Simulation summary

HSE06 predicts that triclinic CaGe2O5 (space group #2) (under biaxial strain of -0.75% in the (001) plane) has a volume of 11 Å^3/atom. When unstrained CaGe2O5 (P-1) is measured, the volume is 11.35 Å³/atom (diffraction). PET-MAD-S 1.6 (machine-learned potential) predicts that trigonal barium zincate (BaZnO2) (space group #152) (under biaxial strain of -1.6% in the (10-10) plane) has a volume of 17 Å^3/atom. As measured, unstrained BaZnO2 (P3121) has a volume of 17.00 Å³/atom (diffraction). optPBE-vdW gives rhombohedral ZnInSbTe (space group #160) a volume of 34 Å^3/atom. MACE-MPA-0 (machine-learned potential) predicts that monoclinic carbon dioxide (CO2) (space group #9) has a volume of 8 Å^3/atom. In experiments on CO2 (Pa-3), the volume is 14.82 Å³/atom (150 K, diffraction).